Simulation summary

Experimentally, bulk GaN (wurtzite, P63mc) has a band gap of 3.4 eV (optical). We ran HSE06@PBE on the (10-10) surface plane of GaN (8.3 Å film) and found that its computed bandgap is 2.83 eV. Experiment gives bulk IrO2 (rutile, P42/mnm) a band gap of 0 eV (metallic, no gap). When the (001) surface plane of rutile IrO2 (7.9 Å film) is calculated with LDA, the computed bandgap is 0.00 eV. When the (101) surface plane of LaMn2Si2 (#139) (3.7 Å film) is calculated with BLYP, the computed bandgap is 0.00 eV. When the (110) surface of TaC (F-43m) (3.4 Å film) is calculated with rev-vdW-DF2, the computed bandgap is 0.00 eV.